Computed values

ScTcC2 (space group P63/mmc)
functional: r²SCAN
E_form: -0.42 eV per atom

GaFe3GeTe3 (space group P-3m1, #164)
functional: r²SCAN
E_form: -0.16 eV per atom

Zn2Si15P2S (space group P-4m2)
functional: HSE06
E_form: -0.15 eV per atom

Bi3Ni2Zr2K (space group P3m1, #156)
functional: r²SCAN
E_form: -0.53 eV per atom

NiBiO4 (space group I41md, #109)
functional: r²SCAN+U
E_form: -0.92 eV per atom

Pt4MgLi3Te4 (space group P-43m, #215)
functional: r²SCAN+rVV10
E_form: -0.68 eV per atom

Ga4CdSb4Se (space group R3m, #160)
functional: HSE06+D3
E_form: -0.28 eV per atom

GaCdHg2CuTe5 (space group C2221, #20)
functional: r²SCAN+rVV10
E_form: -0.28 eV per atom

SnTe2O6 (space group P21/c, #14)
functional: r²SCAN+rVV10
E_form: -1.39 eV per atom

NaNbO3 (sodium niobate) (space group R3m, #160)
functional: r²SCAN
E_form: -2.72 eV per atom
measured: NaNbO3 (Pbcm): formation enthalpy -1315.9 kJ/mol (298 K)

fcc Ir (space group Fm-3m)
functional: r²SCAN
E_form: 0.00 eV per atom

Co10FeB3 (space group Fm-3m, #225)
functional: r²SCAN
E_form: -0.08 eV per atom

Sr2NaC6S2 (space group R3m, #160)
functional: r²SCAN
E_form: -0.88 eV per atom

cobaltite (cobalt sulfarsenide)
functional: r²SCAN+rVV10
E_form: -0.52 eV per atom

ThSiO4 (thorium silicate) (space group I41/a, #88)
functional: r²SCAN
E_form: -3.58 eV per atom
measured: ThSiO4 (I41/amd): formation enthalpy -2144 kJ/mol (powder, 298 K, oxide melt solution calorimetry)

CrLi2O3 (space group Fddd, #70)
functional: r²SCAN+U
E_form: -2.20 eV per atom

RhCuO2 (space group P63/mmc, #194)
functional: r²SCAN+U
E_form: -0.88 eV per atom

BiMg2NaSe (space group P21/c, #14)
functional: r²SCAN+rVV10
E_form: -0.86 eV per atom

Bi3InTa4O16 (space group P1)
functional: HSE06
E_form: -2.27 eV per atom

CaCo2GeO6 (space group R-3)
functional: r²SCAN+rVV10
E_form: -2.00 eV per atom

SnHgAgBa4Sb (space group R3m, #160)
functional: r²SCAN+rVV10
E_form: -0.81 eV per atom

Mg5Ca3LiP5S (space group P3m1, #156)
functional: HSE06
E_form: -1.19 eV per atom

Fe4Ho3Ge4 (space group Immm, #71)
functional: r²SCAN
E_form: -0.53 eV per atom

ordered Sn0.5Ge0.5Te (space group P63mc, #186)
functional: r²SCAN
E_form: -0.16 eV per atom